r²SCAN, of the electrons alone, at long wavelengths gives BiScS3 [Pnma] a RI of 2.848 and a birefringence δ of 0.214.
r²SCAN+U predicts that CrF₃ [R3̄c, rhombohedral] has an incompressibility of 45 GPa. In experiments on it, the bulk modulus is 29.2 GPa (high-pressure neutron powder diffraction).
DFT (r2SCAN) predicts that Ca₅Pd₆Ge₆ [Im3̄m, cubic] has a V/N of 20 Å3/atom. Measurements on it find a volume of 19.88 Å³/atom (293 K, diffraction).
r²SCAN+rVV10 gives Ag₂Al₂Te₃Se [C2, monoclinic] a V/N of 29 Å3/atom.
r²SCAN, with independent particles predicts that HfZr₂Ir₃ [Cmcm, orthorhombic] has an imaginary refractive index k of the film at 365 nm of 2.46 and a real part of the film's complex refractive index at 365 nm of 3.04.
hybrid DFT (HSE06) gives Cu₂SiSeS₂ [Imm2, orthorhombic] an E_f of -0.5 eV atom⁻¹.
DFT (r2SCAN) predicts that Be2SnGeP4 [I-4] has a maximum directional lattice thermal conductivity at 300 K from the Boltzmann transport equation with r2SCAN of 41.29 W m-1 K-1.
r²SCAN+rVV10 gives Be₄Te₃S [P4̄m2, tetragonal] an E_f of -0.6 eV atom⁻¹.